First-principles data

barium calcium tin oxide BaCaSn2O6 in P4/mmm by AM05 → calculated smallest direct gap 1.986 eV
ordered WS1.2Se0.8 in Cm, -2.4% biaxial strain in the (001) plane, other dimensions held by GFN1-xTB (tight binding) → calculated smallest direct gap 1.725 eV
W3MoO12 in P4, -3.6% biaxial strain in the (100) plane by HSE06@PBE → calculated smallest direct gap 2.386 eV
In3GaTeSe3 in P3m1, +1.2% biaxial strain in the (0001) plane by PBE+D3(BJ) (remark: doubtful: the gap is so narrow that the bands may be crossed or inverted) → calculated smallest direct gap 0.048 eV
LiAlTe2 in R3m by LAK → calculated smallest direct gap 0.758 eV
cubic Ag2O in Pn-3m by HSE06 → calculated smallest direct gap 1.232 eV; vs measured: band gap 1.2 eV
TiO2-II, +1.5% biaxial strain in the (010) plane by mBJ → calculated smallest direct gap 3.266 eV; vs measured: unstrained TiO2 (anatase, I41/amd): smallest direct gap 3.5 eV
WGeO4 in Pnna, -0.5% biaxial strain in the (010) plane by r2SCAN → calculated smallest direct gap 1.359 eV
In3Al2GaP3As3 in Cm, -3% uniaxial strain along [001] by PBE → calculated smallest direct gap 0.766 eV
ordered Ga0.5Al0.5As in R3m, -0.8% biaxial strain in the (0001) plane by PBE+D3(BJ) → calculated smallest direct gap 1.014 eV
In6AlAs7 in Cm, +1.6% uniaxial strain along [100], other dimensions held by r²SCAN+D3(BJ) → calculated smallest direct gap 0.253 eV
indium gallium aluminum nitride InGaAl2N4 in Pm, +1% biaxial strain in the (001) plane by HSE06@PBE → calculated smallest direct gap 2.674 eV
PbSb2Te4 in R-3m, +4.5% biaxial strain in the (0001) plane, other dimensions held by rev-vdW-DF2 → calculated smallest direct gap 0.169 eV
indium gallium oxide InGaO3 in R3c, +4.5% uniaxial strain along [0001], other dimensions held by HSE06@PBE → calculated smallest direct gap 2.978 eV; vs measured: unstrained InGaO3 (β-Ga2O3 type, C2/m): band gap 3.3 eV (approximate)
MoSe2, sheet by PBE0@PBE → calculated smallest direct gap 2.890 eV
Tl3BrI2 in P4/mmm by r2SCAN → calculated smallest direct gap 2.177 eV
indium gallium aluminum nitride InGa3Al2N6 in Cm, +1% biaxial strain in the (001) plane by r2SCAN → calculated smallest direct gap 2.054 eV
strontium aluminum zirconium oxide SrAl2ZrO6 in P4/mmm by HSE06@PBE → calculated smallest direct gap 4.271 eV
barium aluminum zirconium oxide BaAl2ZrO6 in I-42m by PBE → calculated smallest direct gap 3.029 eV
jadeite (NaAlSi2O6) in C2/c, +1.5% biaxial strain in the (001) plane, other dimensions held by PBE+D3 → calculated smallest direct gap 5.309 eV
ordered Cd0.5Zn0.5Se in R3m, +3% biaxial strain in the (0001) plane by HSE06@PBE → calculated smallest direct gap 1.488 eV; vs measured: unstrained Cd0.5Zn0.5Se (alloy, F-43m): band gap 2.1 eV (experimental value quoted from Adachi's 2009 compilation)
tin platinum sulfide SnPtS4, freestanding sheet, +2% biaxial strain in its plane by HSE06 → calculated smallest direct gap 2.616 eV
Na4GeO4 in P-1 by PBE → calculated smallest direct gap 3.050 eV
CdZnTe2 in P3m1 by r2SCAN → calculated smallest direct gap 1.257 eV